We ran MS1 on hexagonal TaB2 and found that its mean atomic volume is 9 Å^3/atom. Experimentally, it has a volume of 8.98 Å³/atom (diffraction).
When the copper manganese tin sulfide Cu2MnSnS4 (space group Aem2) is calculated with SevenNet-l3i5 (machine-learned potential), the mean atomic volume is 21 Å^3/atom.
We ran DFT (PBEsol) on the manganese ruthenium silicide MnRuSi2 (space group P21) and found that its mean atomic volume is 12 Å^3/atom.
We ran PET-MAD-S 1.6 (machine-learned potential) on Ta4VWMn2 intermetallic (space group P4/mmm) (+3% isotropic strain within the (001) plane) and found that its mean atomic volume is 16 Å^3/atom.